| Formula | Symmetry | Case | Functional | Remark | Result | experiment |
|---|---|---|---|---|---|---|
| TiCuAl2 | R3m | - | HISS | doubtful | ⟨vF⟩ 4.550 10⁵ m/s | - |
| AuPtRhTi | Pmmm, no. 47 | fixed ZrRhPtAu cell | r2SCAN meta-GGA | - | ⟨vF⟩ 2.523 10⁵ m/s | - |
| ZnMoTa2 | P4/mmm, no. 123 | - | WC | doubtful | ⟨vF⟩ 3.860 10⁵ m/s | - |
| Pt3Rh | Pmmm, no. 47 | - | vdW-DF-C09 | doubtful | ⟨vF⟩ 3.112 10⁵ m/s | - |
| AuZrGe2 | P4/mmm, no. 123 | - | TPSS | - | ⟨vF⟩ 6.186 10⁵ m/s | - |
| AlNiRuTi | F-43m, no. 216 | - | HISS | - | ⟨vF⟩ 4.395 10⁵ m/s; stiffness matrix element C11 136.7 GPa; stiffness matrix element C12 258.4 GPa; stiffness matrix element C44 129.3 GPa | - |
| Ca2AgCd | P4/mmm | - | r2SCAN meta-GGA | doubtful | ⟨vF⟩ 5.721 10⁵ m/s | - |
| W2IrRh | Cmmm | - | HISS | doubtful | ⟨vF⟩ 8.083 10⁵ m/s | - |
| Au3Ba | R-3m, no. 166 | - | DFT (PBEsol) | doubtful | ⟨vF⟩ 7.065 10⁵ m/s | - |
| InPdCa2 | P4/mmm, no. 123 | - | r2SCAN meta-GGA | doubtful | ⟨vF⟩ 7.410 10⁵ m/s | - |
| GaCuNi2 | P4/mmm, no. 123 | fixed Pt2CuGa cell | LDA (VWN) | doubtful | ⟨vF⟩ 3.159 10⁵ m/s | - |
| RuIr3 | Pmmm | - | vdW-DF2 | doubtful | ⟨vF⟩ 4.792 10⁵ m/s | - |
| ordered Sn0.5Ge0.25Si0.25 | Cm, no. 8 | - | rSCAN | doubtful | ⟨vF⟩ 8.850 10⁵ m/s | - |
| Al2RhNb | P4/mmm, no. 123 | - | WC | doubtful | ⟨vF⟩ 4.732 10⁵ m/s | - |
| CuNiSr2 | R3m, no. 160 | fixed Sr2AuCu cell | r2SCAN meta-GGA | doubtful | ⟨vF⟩ 3.857 10⁵ m/s; bare c-axis plasma frequency ωp,c 3.479 eV; ρλ figure of merit for c-axis transport 23.41 10⁻¹⁶ Ω m² | - |
| Zr3Mg | Pmmm | - | r2SCAN meta-GGA | doubtful | ⟨vF⟩ 2.316 10⁵ m/s | - |
| alpha-cobalt | P6_3/mmc, no. 194 | uniaxial strain ∥ [1-100]: +2% | DFT-LDA | doubtful | ⟨vF⟩ 3.595 10⁵ m/s | - |
| LaZrPd2 | P4/mmm | - | BEEF-vdW | doubtful | ⟨vF⟩ 3.323 10⁵ m/s | - |
| bcc vanadium | - | uniaxial strain ∥ [111]: +1.5% | r2SCAN meta-GGA | - | ⟨vF⟩ 4.079 10⁵ m/s; free-carrier plasma energy averaged over all directions 8.192 eV; intraband plasma frequency ωp (E ∥ ab) 8.153 eV; bare c-axis plasma frequency ωp,c 8.270 eV; orientation-averaged ρλ product 3.515 10⁻¹⁶ Ω m²; basal-plane ρλ 3.575 10⁻¹⁶ Ω m² | unstrained V (Im-3m): plasma energy 4.9 eV (295 K, Drude fit), plasma energy 4.92 eV (from infrared Drude fit, optical) |
| InZnMg2 | Cmmm, no. 65 | fixed Mg2AuIn cell | DFT (PBEsol) | doubtful | ⟨vF⟩ 9.953 10⁵ m/s | - |
| CuAuZr2 | P4/mmm, no. 123 | - | vdW-DF3-opt2 | - | ⟨vF⟩ 2.608 10⁵ m/s | - |
| Ga2AlGe | P4/mmm, no. 123 | - | DFT (PBEsol) | doubtful | ⟨vF⟩ 11.42 10⁵ m/s | - |
| Ag3Pt | Pm-3m, no. 221 | - | DFT (PBEsol) | - | ⟨vF⟩ 8.173 10⁵ m/s | - |
| PdAuCa2 | Fm-3m, no. 225 | - | HSEsol | doubtful | ⟨vF⟩ 8.076 10⁵ m/s | - |
| Ni2ZrMg | Amm2, no. 38 | - | HSEsol+SOC | doubtful | ⟨vF⟩ 3.700 10⁵ m/s | - |
| NiHf2La | P4/mmm, no. 123 | - | BEEF-vdW | doubtful | ⟨vF⟩ 2.547 10⁵ m/s | - |
| HfZrMo2 | Fm-3m | on the lattice of HfTaMo2 | HSE06 hybrid DFT | - | ⟨vF⟩ 5.402 10⁵ m/s | - |
| SnAgPd2 | P4/mmm, no. 123 | - | SCAN | doubtful | ⟨vF⟩ 7.023 10⁵ m/s | - |
| PdNb3 | P4/mmm, no. 123 | - | r2SCAN meta-GGA | - | ⟨vF⟩ 3.858 10⁵ m/s; free-carrier plasma energy averaged over all directions 5.577 eV; intraband plasma frequency ωp (E ∥ ab) 5.588 eV; bare c-axis plasma frequency ωp,c 5.553 eV; orientation-averaged ρλ product 8.148 10⁻¹⁶ Ω m²; basal-plane ρλ 8.161 10⁻¹⁶ Ω m² | - |
| Rh2WMg | P4/mmm, no. 123 | +3% equibiaxial strain in (100) | DFT (PBEsol) | doubtful | ⟨vF⟩ 4.871 10⁵ m/s; elastic strain energy 24.82 meV atom⁻¹ | - |
| L12 Pt3Ti | Pm-3m, no. 221 | - | DFT (PBEsol) | - | ⟨vF⟩ 2.447 10⁵ m/s; free-carrier plasma energy averaged over all directions 2.550 eV; orientation-averaged ρλ product 33.98 10⁻¹⁶ Ω m² | - |
| Ag2InAu | P4/mmm, no. 123 | fixed AuInSn2 cell | MS2 | doubtful | ⟨vF⟩ 8.562 10⁵ m/s | - |